DFT results

Ge5Mn3Zn2 (space group P2_12_12_1) by r2SCAN → volume 15.7 Å³/atom
BiOsO4 (space group Pnna) by r2SCAN → volume 13.0 Å³/atom
Ga2HfO5 (space group P-1) by r2SCAN → volume 11.9 Å³/atom
Cu3O4 (space group I4_1/a) by r2SCAN → volume 9.7 Å³/atom
AgO8P2Zn2 (space group I4cm) by r2SCAN → volume 14.6 Å³/atom
CdNiO2 (space group Fd-3m) by r2SCAN+U → volume 11.0 Å³/atom
Li2BiO2(IO3) (space group Pnnm) by r2SCAN+rVV10 → volume 13.5 Å³/atom
Ag2CoGe2Te5 (space group P2_1/c) by r2SCAN+rVV10 → volume 24.7 Å³/atom
O2Zr (space group Pbcn), NSP calculation by r2SCAN+U → volume 12.4 Å³/atom; vs measured: O2Zr (P21/c): volume = 11.74 Å³/atom (diffraction)
Ga2InMn12V9 (space group I4/mmm) by r2SCAN → volume 13.9 Å³/atom
MnO3V-I by r2SCANh → volume 10.4 Å³/atom
IrMoNiSi2 (space group Pmc2_1) by r2SCAN → volume 13.7 Å³/atom
MnRh3Sb4 (space group P2_1) by r2SCAN+rVV10 → volume 19.3 Å³/atom
CoCr5Ga3 (space group I4mm) by r2SCAN → volume 13.2 Å³/atom
Ga2Te (space group R-3m) by r2SCAN+rVV10 → volume 28.8 Å³/atom
IrO5Y2 (space group P-4m2) by r2SCAN → volume 12.8 Å³/atom